Simulation summary

| Formula | Symmetry | Case | measured | Theory | Result |
|---|---|---|---|---|---|
| KHBr<sub>2</sub> | R-3m, rhombohedral | uniaxial strain ∥ [1-100]: -2.4% | - | HSE06 | volume 37.1 Å³/atom |
| CsCl-type LuZn | - | - | volume = 21.27 Å³/atom (diffraction) | HSE06 | volume 21.6 Å³/atom |
| lanthanum ruthenium rhodium boride (LaRuRh<sub>2</sub>B) | P4/mmm, tetragonal | constrained to the ScRuRh<sub>2</sub>B lattice | - | r2SCAN | resistivity from phonons at 300 K (in the basal plane) 14.42 μΩ cm; resistivity from phonons at 300 K (along c) 11.67 μΩ cm; electron-phonon coupling constant λ 0.352; electrons' mean free path at 300 K 11.78 nm |
| intermetallic YScIn<sub>6</sub> | P4/mmm, tetragonal | - | - | r2SCAN | formation energy -0.42 eV/atom |